DFT results

We ran r2SCAN meta-GGA on MgBa<sub>2</sub>B<sub>2</sub>O<sub>6</sub> in R-3m and found that its hole mass (harmonic mean over directions) is 1.332 m_e.
When Ag<sub>3</sub>W<sub>5</sub> in C2/m is calculated with DFT (PBEsol), the formation energy is 0.6 eV/atom.
We ran HSE06 hybrid DFT on ordered Cd<sub>0.75</sub>Zn<sub>0.25</sub>Te in R3m and found that its volume is 34 Å³/atom.
We ran r2SCAN meta-GGA on LaAu4Pb3 in P4/mmm and found that its elastic constant C44 is 8.74 GPa, its Poisson's ratio (Hill average) is 0.400, its longitudinal speed of sound in a polycrystal is 2.553 km/s, its transverse speed of sound in a polycrystal is 1.041 km/s and its elastic Debye temperature is 118.9 K.
We ran DFT-LDA on Co<sub>2</sub>RhTa in P4/mmm (-1% equibiaxial strain in (100)) and found that its density of states within about 0.2 eV of the Fermi level is 0.880 states/eV per atom and its mean Fermi velocity is 3.056 10⁵ m/s.
When Rh<sub>3</sub>IrTi<sub>4</sub>As<sub>4</sub> in P-43m is calculated with r2SCAN meta-GGA, the hole mass (harmonic mean over directions) is 0.520 m_e, the shear modulus (Hill average) is 63.28 GPa, the Young's modulus (Hill average) is 169.3 GPa, the elastic constant C11 is 235.3 GPa and the elastic constant C12 is 143.9 GPa.
When Sn<sub>4</sub>Pt<sub>3</sub>RhLa<sub>2</sub> in P-4m2 (at a pressure of 4 GPa) is calculated with DFT (PBEsol), the volume is 21 Å³/atom.
When Ni<sub>3</sub>La<sub>4</sub>O<sub>8</sub> in I4/mmm is calculated with PET-OMAD-S (machine-learned potential), the volume is 13 Å³/atom. Experimentally, it has a volume of 13.72 Å³/atom (diffraction).
When ZnPb<sub>3</sub>S<sub>4</sub> in Pmm2 is calculated with MS0, the calculated band gap is 0.8 eV.
We ran DFT (PBEsol) on PdAu<sub>2</sub>Co in P4/mmm and found that its mean distance to the nearest neighbour is 2.691 Å, its lattice constant a is 2.797 Å, its lattice constant c is 7.554 Å and its mean distance from the Au site to its 12 nearest neighbours is 2.756 Å.
When ordered Mg<sub>0.5</sub>Zn<sub>0.5</sub>S<sub>0.5</sub>Te<sub>0.25</sub>Se<sub>0.25</sub> in Pm (with the lattice vectors of Mg<sub>2</sub>Cd<sub>2</sub>S<sub>2</sub>TeSe) is calculated with SOGGA11-X, the onset of strong absorption (10 per μm) is 4.993 eV, the reflectance at 589 nm is 12.78 %, the refractive index at 589 nm is 2.112, the extinction coefficient at 589 nm is 0.000, the refractive index at 193 nm is 3.044 and the extinction coefficient at 193 nm is 0.974.
When ZrSc<sub>8</sub>N<sub>6</sub> in R-3 (at a pressure of 1.5 GPa) is calculated with r2SCAN meta-GGA, the change in volume is -1.105 %.
We ran PBEsol+D3 on ordered In<sub>0.25</sub>Ga<sub>0.5</sub>Al<sub>0.25</sub>Sb in Ama2 (remark: doubtful: it includes the strain energy of another functional's geometry) and found that its energy relative to the I-4 order is 8.750 meV/atom.
When Al<sub>2</sub>WTi<sub>2</sub> in C2/m is calculated with HSEsol (remark: without LO-TO splitting), the highest zone-center phonon frequency is 363 cm-1.
We ran r2SCAN meta-GGA on Pt<sub>3</sub>Cr in P6<sub>3</sub>/mmc (remark: doubtful) and found that its volume is 15 Å³/atom. Experimentally, Pt3Cr (Pm-3m) has a volume of 14.52 Å³/atom (diffraction).
When ZrSc<sub>2</sub>Zn in P4/mmm is calculated with DFT (PBEsol), the volume is 20 Å³/atom.